According to DFT (PBEsol), SrAg5 [P6/mmm] has a volume of 20.8 Å³ per atom. In experiments on it, the volume is 21.29 Å³/atom (diffraction). At the DFT (PBEsol) level, TiGe [P6_3/mmc] (starting prototype: wurtzite) shows a volume of 20.9 Å³ per atom. At the CHGNet 0.3.0 (machine-learned potential) level, LaBiAl2O6 [R32] (at p = 7.5 GPa) shows a volume of 10.7 Å³ per atom. At the DFT (PBE) level, BaPbTiSnO6 [F-43m] (-2.4% uniaxial strain parallel to [001]) shows a volume of 13.4 Å³ per atom. According to BLYP, alpha-Ga4GeO8 (at p = 3 GPa) has a volume of 11.6 Å³ per atom. In experiments on Ga4GeO8 (C2/m) at ambient pressure, the volume is 10.84 Å³/atom (diffraction). At the EAM (force field) level, ordered W0.5Mo0.5 [Cmmm] (under biaxial strain of +3% in the (010) plane) shows a volume of 16.4 Å³ per atom. According to DFT (r2SCAN), Ru5Ir [R32] (-3% uniaxial strain along [11-20]) has a volume of 13.5 Å³ per atom. According to revPBE, ilmenite-type LiTaO3 has a volume of 11.9 Å³ per atom. In the lab, LiTaO3 (R3c) shows a volume of 10.56 Å³/atom (diffraction). At the DFT (PBE) level, Ba2AlTaO6 [Fm-3m] shows a volume of 13.0 Å³ per atom. According to DFT (LDA), B2 IrAl [Pm-3m] (at 2 GPa) has a volume of 13.0 Å³ per atom. At the CHGNet 0.3.0 (machine-learned potential) level, MgZnTe2 [P3m1] (+1.6% biaxial strain in the (0001) plane) shows a volume of 32.2 Å³ per atom. According to MACE-MPA-0+D3(BJ) (machine-learned potential), LuGaO3 [P3m1] (-2.4% biaxial strain in the (0001) plane) has a volume of 12.0 Å³ per atom.